Calculated properties

GW (G0W0@PBE) predicts that c-hafnium(IV) oxide has a calculated smallest direct gap of 5.317 eV. As measured, HfO2 (phase not stated) has a smallest direct gap of 5.9 eV.
HSE06@PBE gives Ga2AlN3 (P3m1) (ε_biax = +4.5% in the (0001) plane, all other strains zero) a calculated smallest direct gap of 2.848 eV. In experiments on Ga2AlN3 (alloy, P63mc), the band gap is 4.09 eV (film, photoluminescence peak).
HSE06 hybrid DFT gives Ba2ZrTiO6 (P4/mmm) (-1.6% uniaxial strain along [001]) a calculated smallest direct gap of 3.803 eV.
GW (G0W0@PBE) gives zinc-blende ZnS (F-43m) (+2.25% shear strain between [001] and [110]) a calculated smallest direct gap of 3.324 eV. Measurements on unstrained ZnS (zinc blende, F-43m) find a band gap of 3.7 eV.
GLLB-SC predicts that GeSi2N4 (Pm) has a calculated smallest direct gap of 5.582 eV.
HSE06 hybrid DFT predicts that Zn5STe4 (R3m) has a calculated smallest direct gap of 1.463 eV.
r2SCAN meta-GGA predicts that Cu2GaInO4 (P-3m1) has a calculated smallest direct gap of 1.500 eV.
DFT (PBE) predicts that Al8P2As3Sb3 (P3m1) (+1.2% uniaxial strain along [0001]) has a calculated smallest direct gap of 0.177 eV.
PBE+D3(BJ) gives Sb2Se2Te (R3m) (biaxially strained by -2% in the (0001) plane) a calculated smallest direct gap of 0.355 eV.
rSCAN gives Ge2N2O (Cmc21) (-3% biaxial strain in the (010) plane) a calculated smallest direct gap of 3.473 eV.
PBE+D2 predicts that Sc2Ge2S5 (P-3m1) has a calculated smallest direct gap of 0.875 eV.
DFT (PBE) predicts that Al8P5As3 (Pm) (at the lattice parameters of Ga8P5As3) has a calculated smallest direct gap of 1.754 eV.
rSCAN gives Ba2SnTiO6 (P4/mmm) (at the lattice parameters of Sr2SnTiO6) a calculated smallest direct gap of 2.528 eV.
HSE06@PBE gives Ga3PAs2 (Cm) (-2% uniaxial strain along [010]) a calculated smallest direct gap of 1.310 eV.
GW (G0W0@PBEsol) predicts that rutile germanium(IV) oxide (uniaxially strained by +1.5% along [001]) has a calculated smallest direct gap of 3.462 eV. In experiments on unstrained GeO2 (rutile, P42/mnm), the band gap is 4.68 eV.
GW (G0W0@PBEsol) gives silicon(IV) oxide (I4_1/amd) a calculated smallest direct gap of 9.791 eV. When SiO2 (P42/mnm) is measured, the optical gap is 8.75 eV (single crystal, 290 K, optical absorption threshold).
HSE06@PBE gives PbSrHfSnO6 (Pmmm) (pressurized to 9 GPa) a calculated smallest direct gap of 4.795 eV.
GW (G0W0@PBE) predicts that SnSi5C6 (Cm) (biaxially strained by -3% in the (001) plane) has a calculated smallest direct gap of 2.321 eV.
r2SCAN+D3(BJ) predicts that GaBAs2 (R3m) has a calculated smallest direct gap of 0.651 eV.
HSE06@PBE predicts that CsO (Immm) (+1% uniaxial strain along [001]) has a calculated smallest direct gap of 3.473 eV.
DFT (PBEsol) predicts that Ba2ScTaO6 (P4/mmm) has a calculated smallest direct gap of 1.217 eV. As measured, Ba2ScTaO6 (Fm-3m) has a band gap of 4.66 eV (powder, diffuse reflectance).
PBE0 predicts that aluminium antimonide has a calculated smallest direct gap of 3.165 eV. Measurements on it find a smallest direct gap of 2.22 eV (single crystal, 300 K, p-type, electroreflectance).
RPBE+D3(BJ) gives Cd3HgSe4 (Pm) a calculated smallest direct gap of 0.242 eV.
HSE06@PBE predicts that Ge5HfN8 (I-4) has a calculated smallest direct gap of 2.965 eV.
HSE06@PBE predicts that LiAgTa2O6 (R3) (biaxially strained by -1% in the (0001) plane) has a calculated smallest direct gap of 4.138 eV.
revPBE predicts that Pb2ZrSnO6 (Fm-3m) (at 7.5 GPa) has a calculated smallest direct gap of 2.634 eV.
DFT (PBE) gives perovskite caesium cadmium fluoride a calculated smallest direct gap of 4.580 eV.
LDA+U gives iron tribromide (R-3) a calculated smallest direct gap of 1.241 eV.
DFT (PBEsol) gives In3AlB2N6 (Cm) a calculated smallest direct gap of 0.666 eV.
LDA (VWN) predicts that Janus SnSSe (P3m1) (-1% biaxial strain in the (0001) plane) has a calculated smallest direct gap of 1.159 eV.
GW (G0W0@PBE) predicts that B20 RuGe (P2_13) (remark: doubtful: the step to a band edge, which was taken from another method's bands, may not hold here) has a calculated smallest direct gap of 0.450 eV. In experiments on RuGe (P213), the band gap is 0.15 eV (B20 cubic, ceramic, electrical resistivity).
HSE06 hybrid DFT gives SiC7 (P-43m) (+2.4% biaxial strain in the (001) plane, other dimensions held) a calculated smallest direct gap of 3.578 eV.